Simulation summary

formula	symmetry	system	functional	remark	result	expt.
trigonal Se (selenium)	No. 152	neutral O interstitial (O<sub>i</sub>), supercell size: 27 atoms, reference: pure elements	PBE+D3(BJ)	-	energy of formation 0.02 eV	-
rhombohedral Ti<sub>2</sub>NbTa<sub>2</sub>C<sub>5</sub>	No. 160	-	r²SCAN	-	a 3.128 angstrom; lattice parameter c 38.26 angstrom	-
tetragonal ordered In<sub>0.75</sub>Ga<sub>0.25</sub>Te (100) surface	No. 121	8.3 Å slab	PET-MAD-S 1.6 (machine-learned potential)	-	surface energy per unit area 0.16 J/m2	-
rhombohedral ordered Ge<sub>1.5</sub>Si<sub>1.5</sub>C	No. 160	-	LAK	-	density of states within about 0.4 eV of the Fermi energy 0.124 states/eV per atom	-
silicon-II (001) surface	-	6.6 Å slab	GGA-PBEsol	doubtful: it includes the strain energy of another functional's geometry	surface energy per unit area 1.15 J/m2	Si (Fd-3m): surface energy 1.23 J/m² ({111} implied)
tetragonal LaMgSi (110) surface	No. 109	6.1 Å slab	LDA	-	work function φ 3.68 eV	-
TiMoN2	P-3m1	Nb substituting for Ti, 1 in 9	GGA-PBEsol	-	density of states within about 0.4 eV of the Fermi energy 0.307 states/eV per atom	-
IrCo2NiAl4	Pmmm	-	MACE-MPA-0 (machine-learned potential)	-	arithmetic mean of the Voigt and Reuss shear moduli 97.07 GPa; E<sub>Hill</sub> 250.4 GPa; isotropic Poisson ratio (VRH) 0.290	-
trigonal InGa<sub>3</sub>TeSe<sub>3</sub>	No. 156	Sb dopant on a Se site (Sb<sub>Se</sub>) (site 3 of 3), 1/12 substitution	PBE+D3	doubtful	total spin moment per cell 0.000 μ_B; largest atomic spin magnetic moment 0.000 μ_B	-
strontianite (SrCO3)	Pnma	(001) surface, 8.4 Å film	GGA-PBEsol	-	ionisation energy 4.46 eV	-
rhombohedral ordered In<sub>0.5</sub>Ga<sub>0.5</sub>S	No. 160	two-dimensional crystal, 3 layers thick	HSE06@PBE	-	calculated lowest direct bandgap 1.945 eV	-
In2Ga2SbP3	Fmm2	-	PET-MAD-S 1.6 (machine-learned potential)	-	longitudinal sound speed in the polycrystalline material 4.737 km s⁻¹; shear sound speed (polycrystalline) 2.675 km s⁻¹; elastic-constant Debye temperature T<sub>D</sub> 303.5 K	-
orthorhombic PdAuSn<sub>8</sub> (010) surface	No. 21	17.6 Å slab	WC	doubtful: it includes the strain energy of another functional's geometry	surface energy per unit area 0.49 J/m2	-
2H-tungsten ditelluride	-	two-dimensional crystal, 2 layers thick	rev-vdW-DF2	-	energy of cleavage 0.38 J/m2	-
trigonal VMoN<sub>2</sub> (10-10) surface	No. 164	4.8 Å slab	LDA	-	work function φ 4.76 eV	-
W<sub>3</sub>Se<sub>4</sub>S<sub>2</sub>	-	two-dimensional crystal	GGA-PBE	-	electron affinity (EA) 3.63 eV	-
hexagonal ordered Mo<sub>0.5</sub>W<sub>0.5</sub>N (11-20) surface	No. 187	8.5 Å slab	rev-vdW-DF2	-	calculated energy band gap 0.00 eV	-
hexagonal HfTiSbP	No. 186	-	GGA-PBE	-	elastic modulus C<sub>33</sub> 193.5 GPa; elastic modulus C<sub>44</sub> 111.3 GPa	-
TiSnS4	Imma	(110) surface, 10.0 Å film	GGA-PBEsol	-	calculated energy band gap 0.84 eV	-
alpha-lithium aluminum oxide (11-20) surface	-	7.1 Å slab	r²SCAN	doubtful: it includes the strain energy of another functional's geometry	surface energy per unit area 2.33 J/m2	-
Hf3ZrS5Se3	Pm	I substituting for S (site 3 of 5), 1 in 10	GGA-PBE	doubtful	total spin moment per cell 0.000 μ_B; largest atomic spin magnetic moment 0.000 μ_B	-
monoclinic Bi<sub>3</sub>SbTe<sub>6</sub>	No. 8	two-dimensional crystal, 2 layers thick	PBE+D3(BJ)	doubtful	electron affinity (EA) 4.37 eV	-
trigonal TiWN	No. 156	-	GGA-PBE	without LO-TO splitting	highest Γ-point phonon frequency 587 1/cm	-
bcc iron	No. 229	-	EAM (force field)	-	volume per atom 11.8 Å³ per atom	volume 11.64 Å³/atom (10 K, diffraction)
rhombohedral Al<sub>2</sub>S<sub>3</sub> (aluminium sulfide)	No. 167	(0001) surface plane, 8.2 Å slab	LDA	-	ionisation energy 7.18 eV	-
cubic Ba<sub>2</sub>YTaO<sub>6</sub> (barium yttrium tantalate)	No. 225	(110) surface plane, 12.0 Å slab	GGA-PBE	-	electron affinity (EA) 2.79 eV	-
rhombohedral ordered InP<sub>0.5</sub>As<sub>0.5</sub> (11-20) surface	No. 160	8.6 Å slab	GGA-PBE	-	mean distance to the closest neighbouring atom 2.584 angstrom; vertical distance between the film's topmost and bottommost nuclei 7.170 angstrom; shortest nearest-neighbor distance 2.550 angstrom	-
monoclinic ScGa<sub>2</sub>In<sub>3</sub>N<sub>6</sub>	No. 12	-	PET-OMAD-S+D3(BJ) (machine-learned potential)	-	shear sound speed (polycrystalline) 3.676 km s⁻¹; elastic-constant Debye temperature T<sub>D</sub> 547.5 K	-
cubic ReTe<sub>2</sub> (rhenium ditelluride)	No. 205	(110) surface plane, 9.2 Å slab	GGA-PBE	doubtful: it includes the strain energy of another functional's geometry	surface energy per unit area 0.74 J/m2	-
In2PSb	R3m	Sn substituting for Sb, 1 in 7	MACE-MPA-0 (machine-learned potential)	-	energy of substitution 0.42 eV	-
Al2 Ga1 In1 O6	R3, rhombohedral	Zn at the Ga position (Zn(Ga)), substituted fraction x = 1/4	GGA-PBEsol	-	a 5.046 angstrom; lattice parameter c 13.44 angstrom; average distance from the dopant site to its 6 nearest neighbors 2.083 angstrom; ΔV/V (per-atom volumes) 0.537 %	-
tetragonal Ta<sub>2</sub>Si (ditantalum silicide)	No. 140	(101) surface plane, 5.9 Å slab	GGA-PBEsol	-	density of states within about 0.2 eV of the Fermi energy 0.869 states/eV per atom	-